Simulation summary

With MACE-MPA-0+D3(BJ) (machine-learned potential), we obtain for orthorhombic Cd3BeS2Se2 (space group No. 35) (remark: without LO-TO splitting) a maximum zone-center phonon frequency (no LO-TO splitting) of 454 cm⁻¹.

With r²SCAN, we obtain for alpha-Ti (space group P63/mmc) (remark: without LO-TO splitting) a maximum zone-center phonon frequency (no LO-TO splitting) of 170 cm⁻¹.

With MACE-MPA-0 (machine-learned potential), we obtain for orthorhombic V4CN3 (space group No. 65) (remark: without LO-TO splitting) a maximum zone-center phonon frequency (no LO-TO splitting) of 579 cm⁻¹.

With vdW-DF2, we obtain for tetragonal CaSrO4 (space group No. 97) (uniaxially strained by +3% along [001]) (remark: without LO-TO splitting) a maximum zone-center phonon frequency (no LO-TO splitting) of 727 cm⁻¹.

Calculations on Pb3Ti2SnO9 (space group Cm) with GGA-PBE (remark: without LO-TO splitting) yield a maximum zone-center phonon frequency (no LO-TO splitting) of 797 cm⁻¹.

Calculations on MoSi2-type HfPd2 (+2.4% biaxial strain in (001), no Poisson relaxation) with PET-OMAD-S (machine-learned potential) (remark: without LO-TO splitting) yield a maximum zone-center phonon frequency (no LO-TO splitting) of 178 cm⁻¹.

Calculations on monoclinic Ga3PAs2 (space group No. 8) with GGA-PBE (remark: without LO-TO splitting) yield a maximum zone-center phonon frequency (no LO-TO splitting) of 339 cm⁻¹.

With PET-OMAD-S (machine-learned potential), we obtain for monoclinic Sc4InAlN6 (space group No. 8) (remark: without LO-TO splitting) a maximum zone-center phonon frequency (no LO-TO splitting) of 668 cm⁻¹.

With PET-OMat-S (machine-learned potential), we obtain for cubic DyPtBi (space group No. 216) (remark: without LO-TO splitting) a maximum zone-center phonon frequency (no LO-TO splitting) of 125 cm⁻¹.

Calculations on tetragonal PbTiO2Te (space group No. 99) with SevenNet-l3i5 (machine-learned potential) (remark: without LO-TO splitting) yield a maximum zone-center phonon frequency (no LO-TO splitting) of 391 cm⁻¹.

Calculations on orthorhombic PbTiO3 (space group No. 38) (in the unit cell of BaTiO3) with GGA-PBEsol (remark: without LO-TO splitting) yield a maximum zone-center phonon frequency (no LO-TO splitting) of 569 cm⁻¹. Measurements on unstrained PbTiO3 (tetragonal, P4mm) find a highest zone-centre phonon of 794 cm⁻¹ (single crystal, A1(LO3) mode, Raman).

With PET-OMat-S (machine-learned potential), we obtain for monoclinic TaNb3As2P2 (space group No. 8) (remark: without LO-TO splitting) a maximum zone-center phonon frequency (no LO-TO splitting) of 378 cm⁻¹.

Calculations on Cu2TeSe (space group P-6m2) with MACE-MPA-0 (machine-learned potential) (remark: doubtful: it relaxed to a cell whose proportions differ from the given one's by over 8%; without LO-TO splitting) yield a maximum zone-center phonon frequency (no LO-TO splitting) of 137 cm⁻¹.

Calculations on trigonal Pb3CGe2 (space group No. 156) with PET-OMat-S (machine-learned potential) (remark: without LO-TO splitting) yield a maximum zone-center phonon frequency (no LO-TO splitting) of 415 cm⁻¹.

Calculations on PbSn2SSe2 (space group P-3m1) (-3.6% biaxial strain in the (11-20) plane) with PET-OMat-S (machine-learned potential) (remark: without LO-TO splitting) yield a maximum zone-center phonon frequency (no LO-TO splitting) of 206 cm⁻¹.

Calculations on trigonal AuCuSn2 (space group No. 164) with PET-MAD-S 1.6 (machine-learned potential) (remark: without LO-TO splitting) yield a maximum zone-center phonon frequency (no LO-TO splitting) of 204 cm⁻¹.

With rigid-ion Morse (force field), we obtain for orthorhombic SnGeO4 (space group No. 65) (+2% (001) biaxial strain) (remark: without LO-TO splitting) a maximum zone-center phonon frequency (no LO-TO splitting) of 872 cm⁻¹.

Calculations on SrCaPt10 (space group P6/mmm) with PET-MAD-S 1.6 (machine-learned potential) (remark: without LO-TO splitting) yield a maximum zone-center phonon frequency (no LO-TO splitting) of 253 cm⁻¹.

With PBEsol+D3(BJ), we obtain for rhombohedral GaAlNP (space group No. 160) (under an applied pressure of 5 GPa) (remark: without LO-TO splitting) a maximum zone-center phonon frequency (no LO-TO splitting) of 565 cm⁻¹.

Calculations on tetragonal Ca2TiSnO6 (space group No. 87) with SevenNet-0 (machine-learned potential) (remark: without LO-TO splitting) yield a maximum zone-center phonon frequency (no LO-TO splitting) of 782 cm⁻¹.

Calculations on elpasolite Cs2LiLaCl6 (space group Fm-3m) (+1.5% shear strain between [001] and [110]) with GGA-PBEsol (remark: without LO-TO splitting) yield a maximum zone-center phonon frequency (no LO-TO splitting) of 275 cm⁻¹.

With GGA-PBE, we obtain for hexagonal LiGaO2 (space group No. 194) (remark: without LO-TO splitting) a maximum zone-center phonon frequency (no LO-TO splitting) of 921 cm⁻¹.

Calculations on trigonal BiAlPAs (space group No. 156) (in the unit cell of InAlPAs) with MACE-MPA-0 (machine-learned potential) (remark: without LO-TO splitting) yield a maximum zone-center phonon frequency (no LO-TO splitting) of 415 cm⁻¹.

Calculations on 4H-SiC (space group No. 186) with r²SCAN (remark: without LO-TO splitting) yield a maximum zone-center phonon frequency (no LO-TO splitting) of 929 cm⁻¹. In the lab, SiC (3-layer polytype, F-43m) shows a highest zone-centre phonon of 795 cm⁻¹ (Raman).

Calculations on trigonal CdZnSe2 (space group No. 156) with r²SCAN (remark: without LO-TO splitting) yield a maximum zone-center phonon frequency (no LO-TO splitting) of 209 cm⁻¹.

Calculations on rhombohedral RbLuSe2 (space group No. 166) ([11-20]–[1-100] shear strain: +6.75%) with GGA-PBE (remark: without LO-TO splitting) yield a maximum zone-center phonon frequency (no LO-TO splitting) of 171 cm⁻¹.

Calculations on rhombohedral LaScSb2O6 (space group No. 160) with GGA-PBE (remark: without LO-TO splitting) yield a maximum zone-center phonon frequency (no LO-TO splitting) of 695 cm⁻¹.

With GGA-PBEsol, we obtain for ScAlN2 (space group P4/mmm) (remark: without LO-TO splitting) a maximum zone-center phonon frequency (no LO-TO splitting) of 630 cm⁻¹.

With r²SCAN, we obtain for MgHfO3 (space group Pm-3m) (remark: without LO-TO splitting) a maximum zone-center phonon frequency (no LO-TO splitting) of 678 cm⁻¹.

Calculations on hexagonal Ga2SeS (space group No. 187) (-0.5% (0001) biaxial strain) with PBE+D3(BJ) (remark: without LO-TO splitting) yield a maximum zone-center phonon frequency (no LO-TO splitting) of 344 cm⁻¹. In the lab, unstrained GaSe0.5S0.5 (alloy, layered hexagonal, P63/mmc) shows a highest zone-centre phonon of 340 cm⁻¹ (Raman spectroscopy).

With GGA-PBE, we obtain for BaSrHfTiO6 (space group F-43m) (remark: without LO-TO splitting) a maximum zone-center phonon frequency (no LO-TO splitting) of 787 cm⁻¹.

With PW91, we obtain for tetragonal NiAl2 (space group No. 139) ([001]–[100] shear strain: +6.75%) (remark: without LO-TO splitting) a maximum zone-center phonon frequency (no LO-TO splitting) of 447 cm⁻¹.